Calculated properties

When Si2CGe (R3m) (-0.5% biaxial strain in the (0001) plane) is calculated with GFN1-xTB (tight binding), the atomic volume is 16.5 Å3/atom.
We ran DFT-PBE on SiO<sub>2</sub> (I-4, tetragonal) and found that its atomic volume is 16.5 Å3/atom. Experimentally, SiO2 (P3221) has a volume of 12.56 Å³/atom (298 K, diffraction).
When Hf<sub>2</sub>WMo<sub>3</sub>N<sub>6</sub> (P3m1, trigonal) (6 GPa) is calculated with rev-vdW-DF2, the calculated VBM–CBM gap is 0.00 eV.
When AlSc<sub>2</sub>N<sub>3</sub> (Immm, orthorhombic) (+1% uniaxial deformation along [001]) is calculated with DFT-PBE, the atomic volume is 10.7 Å3/atom.
When a free-standing 2D crystal of MoS<sub>2</sub> (both in-plane lattice constants changed by -2.4%) is calculated with DFT-PBEsol, the E<sub>strain</sub> is 19.43 meV/atom and the avg. in-plane σ<sub>2D</sub> (tension > 0) is -4.612 N/m.
When MgZnO<sub>2</sub> (P4/mmm, tetragonal) (biaxially strained by +2% in the (001) plane) is calculated with rigid-ion Morse (force field), the E<sub>strain</sub> is 7.053 meV/atom and the direction-averaged in-plane stress σ<sub>ip</sub> (positive for tension) is 5.755 GPa.
We ran BLYP on TiAlAs<sub>2</sub> (P-4m2, tetragonal) and found that its calculated VBM–CBM gap is 0.00 eV.
We ran PBE+D3(BJ) on MoReS<sub>4</sub> (P-6m2, hexagonal) (1 GPa) and found that its a is 3.128 Å, its length of lattice vector c is 11.82 Å, its theoretical density is 6.804 g/cm³, its mean nearest-neighbor separation is 2.396 Å, its shortest bond length from Mo to its first coordination sphere is 2.395 Å and its longest Mo–neighbour distance in the first coordination sphere is 2.395 Å.